r²SCAN+D4 gives orthorhombic GaAlSb2 [Pmn21, No. 31] a bulk modulus K of 56 GPa.

r²SCAN predicts that Sr2PdO3 [Immm] (-1.5% biaxial strain in the (100) plane) has a theoretical direct band gap of 1.067 eV.

PET-OMAD-S (machine-learned potential) predicts that orthorhombic Sc5Nb [Pmm2, No. 25] has a volume per atom of 22 Å^3/atom.

HSE06 predicts that rhombohedral GaSc3O6 [R3, No. 146] ((0001)-plane biaxial strain: -1%) has a theoretical direct band gap of 6.334 eV.

PBEsol gives anatase-type ZrO2 [I41/amd] (remark: doubtful) a hole eff. mass (directional harmonic avg.) of 1.190 m_0.

PET-MAD-S 1.6 (machine-learned potential) predicts that inverse perovskite LiSrH3 has a ΔH_f of -0.6 eV atom⁻¹.

PBEsol predicts that Hf5ZrN6 [P2/m] (+3.38% shear strain between [010] and [001]) has a DOS near E_F (about ±0.4 eV) of 0.290 states/eV per atom, a strain energy per atom of 8.627 meV atom⁻¹ and a τ of 7.246 GPa.

r²SCAN gives tetragonal ScInN2 [P4/mmm, No. 123] a theoretical direct band gap of 1.155 eV.

PBEsol gives orthorhombic HfZrRe2Si2 [Amm2, No. 38] (uniaxially strained by -2.25% along [100]) a theoretical bandgap energy of 0.0 eV.

PBE gives orthorhombic CdHg3S3Se [Amm2, No. 38] a volume per atom of 28 Å^3/atom.

HSE06@PBE predicts that tetragonal CsBa2Br5 [I4/mcm, No. 140] (cell parameters taken from CsPb2Br5) has a theoretical bandgap energy of 5.3 eV.

PBE+U predicts that orthorhombic Sb2Co2Al2O9 [Pbam, No. 55] has a volume per atom of 12 Å^3/atom.

PBEsol predicts that orthorhombic MgHf2O5 [Cmcm, No. 63] (under 7.5 GPa) has a cell parameter a of 3.890 Å, a length of lattice vector b of 10.13 Å, a c lattice constant of 10.16 Å, a crystallographic density D_x of 7.652 g/cc, an average nearest-neighbour interatomic distance of 1.986 Å and a minimum first-shell distance around O of 1.948 Å.

PET-OMat-S (machine-learned potential) predicts that a two-dimensional crystal of BiSbS3 (uniaxial ΔL/L_0 = +1.5% along the in-plane direction orthogonal to a shortest lattice vector) has a strain energy per atom of 1.137 meV atom⁻¹ and a σ_2D (uniaxial, tensile positive) of 0.873 N/m.

LDA predicts that orthorhombic Co2NiSi6 [Immm, No. 71] (under 10 GPa) has a DOS near E_F (about ±0.2 eV) of 0.205 states/eV per atom.

PBEsol predicts that cubic BaPb3 [Pm-3m, No. 221] (remark: doubtful) has a DOS near E_F (about ±0.2 eV) of 0.324 states/eV per atom and an average v_F of 4.577 10⁵ m/s.

LDA predicts that chalcopyrite MgSiN2 [I-42d, No. 122] has a theoretical direct band gap of 3.603 eV. In the lab, MgSiN2 (Pna21) shows a smallest direct gap of 6.35 eV (film, optical transmittance).

RPBE gives Hf2ZrCN2 [C2/m] (C2/m order) a DOS near E_F (about ±0.4 eV) of 0.243 states/eV per atom.

PBE gives InS [Pnnm] a cell parameter a of 4.884 Å, a length of lattice vector b of 10.68 Å, a c lattice constant of 3.997 Å, a crystallographic density D_x of 4.678 g/cc, an average nearest-neighbour interatomic distance of 2.544 Å and a minimum first-shell distance around S of 2.544 Å. Experiment gives it a = 4.451, b = 10.65, c = 3.946 Å (orthorhombic, single crystal, 275 K, single-crystal X-ray diffraction, on the paper's own axes) and a density of 5.18 g/cm³.

PBE gives cubic Co3PbN [Pm-3m, No. 221] a net magnetic moment μ of 0.8 μB per atom.

PBEsol predicts that monoclinic CoPt2NiSi4 [Pm, No. 6] (-3% biaxial strain in (010), no Poisson relaxation) has a strain energy per atom of 34.90 meV atom⁻¹ and an average in-plane stress (σ_xx + σ_yy)/2 (tensile > 0) of -15.11 GPa.

r²SCAN predicts that SiGe [R-3m] (+1.5% uniaxial strain along [0001]) has a theoretical direct band gap of 1.399 eV.

r²SCAN gives B2 RhAl a crystallographic density D_x of 8.169 g/cc, an average nearest-neighbour interatomic distance of 2.579 Å, a cell parameter a of 2.978 Å and an average distance from the Rh site to its 8 nearest neighbors of 2.579 Å. In experiments on it, the density is 8.1 g/cm³ (X-ray) and a = 2.986 Å (CsCl type).

LAK predicts that ScAg [P4/nmm] has a DOS near E_F (about ±0.2 eV) of 1.130 states/eV per atom and an average v_F of 1.466 10⁵ m/s.